First-principles data

double perovskite strontium iron molybdate (I4/m) by PBEsol+SOC => electronic density of states near the Fermi level (within about 0.2 eV) 0.181 states/eV per atom, maximum local spin moment 3.696 Bohr magnetons, maximum absolute m_orb over all atomic sites 0.048 Bohr magnetons
Sn2CuO3 (tin copper oxide) (Pmmn) by DFT-LDA => electronic density of states near the Fermi level (within about 0.4 eV) 0.335 states/eV per atom
KHfS2 (R-3m) by OFR2 => electronic density of states near the Fermi level (within about 0.2 eV) 0.368 states/eV per atom, average band velocity magnitude at E_F 5.667 10⁵ m/s
Cd2Sc3AlO8 (R-3m) by DFT (PBEsol) => CBM effective mass 0.33 m0
Pt4NbSe8Te2 (P3m1) by r2SCAN+D3(BJ) => a 3.732 Å, cell length c 27.89 Å, density 8.687 g/cc, nearest-neighbor distance averaged over all atoms 2.559 Å, shortest Pt–X distance (X in the first shell) 2.510 Å, distance from Pt to its farthest first-shell neighbor 2.619 Å
MnTcF6 (manganese technetium fluoride) (Fm-3m), AFM, alternating (111) planes by DFT (PBEsol) (remark: doubtful: a missing or small moment may come from starting with too little spin, or none) => density 3.496 g/cc, nearest-neighbor distance averaged over all atoms 1.949 Å
niobium digermanide (I4/mmm), under biaxial strain of -1.5% in the (001) plane by vdW-DF2 => computed bandgap 0.0 eV; vs lab value: unstrained NbGe2 (CrSi2 type, P6222): band gap 0 eV (metallic, no gap)
PtPdSi (platinum palladium silicide) (Amm2) by PET-OMat-S (machine-learned potential) => V/N 15 Å3/atom
Y2Ru2O7 (Fd-3m) by MACE-MPA-0 (machine-learned potential) => V/N 12 Å3/atom
Mo2TaCN2 (P3m1) by r2SCAN meta-GGA => density 10.90 g/cc, nearest-neighbor distance averaged over all atoms 2.184 Å, a 2.919 Å, cell length c 8.523 Å, avg. NN distance at the Mo site (6 neighbors) 2.182 Å
copper aluminum sulfide (P42/m) by PET-OMat-S (machine-learned potential) => formation energy -0.7 eV atom⁻¹
calcium fluorotitanate (R-3) by HLE17 => computed bandgap 4.8 eV
SnNb3S5Se3 (P3m1), under 0.5 GPa pressure by TASK => computed bandgap 0.0 eV
Al3Ga4P4As3 (Imm2) by DFT (PBEsol) => polycrystalline shear wave velocity 3.410 km/s, θ_D^el 406.9 K, hole eff. mass (directional harmonic avg.) 0.242 m0
Hf3TiFe4 intermetallic (P4/mmm) by SevenNet-l3i5 (machine-learned potential) => V/N 15 Å3/atom
wurtz-stannite HgAg2GeS4 (Pmn21) by HSE12s => strong-absorption onset (α = 10 μm⁻¹) 2.906 eV, reflectance R at λ = 589 nm 22.93 %, index of refraction n for 589 nm light 2.815, absorption index k at 589 nm 0.236, index of refraction n for 193 nm light 2.369, absorption index k at 193 nm 1.391
YCo2Mg3 intermetallic (P6/mmm) by MACE-MPA-0 (machine-learned potential) => C44 46.89 GPa, VRH Poisson's ratio 0.261, v_L (polycrystal) 4.991 km/s, polycrystalline shear wave velocity 2.839 km/s, θ_D^el 353.1 K
Fe6GaTl (P4/mmm), -1.5% biaxial strain in the (001) plane by CHGNet 0.3.0 (machine-learned potential) (remark: doubtful: it relaxed to a cell whose proportions differ from the given one's by over 8%) => strain energy per atom 1.039 meV/atom, average in-plane stress (tensile positive) -0.859 GPa
Li2CdTe2 (lithium cadmium telluride) (P21/m) by MACE-MPA-0 (machine-learned potential) (remark: doubtful: it relaxed to a cell whose proportions differ from the given one's by over 8%) => V/N 28 Å3/atom
Al2YB5N8 (P3m1) by HSE06+D3(BJ) => electronic density of states near the Fermi level (within about 0.4 eV) 0.084 states/eV per atom
Hg2Ge2SeS (P21/m) by DFT (PBEsol) => reflectance R at λ = 589 nm 58.27 %, index of refraction n for 589 nm light 3.947, absorption index k at 589 nm 3.655, index of refraction n for 193 nm light 0.923, absorption index k at 193 nm 1.876
RbTl2TaSe4 (rubidium thallium tantalum selenide) (I-42m) by DFT (PBEsol) => lowest q = 0 optical phonon frequency ν_opt (minus sign if imaginary) 22.58 1/cm
kagome iron monogermanide, -3% strain applied along the [0001] axis by MACE-MPA-0 (machine-learned potential) => V/N 14 Å3/atom; vs lab value: unstrained FeGe (P213): volume 12.89 Å³/atom (diffraction)
GaSeBr7 (Pc), +1% strain applied along the [100] axis by GW (G0W0 from PBEsol) => computed lowest direct band-gap energy E_dir 3.828 eV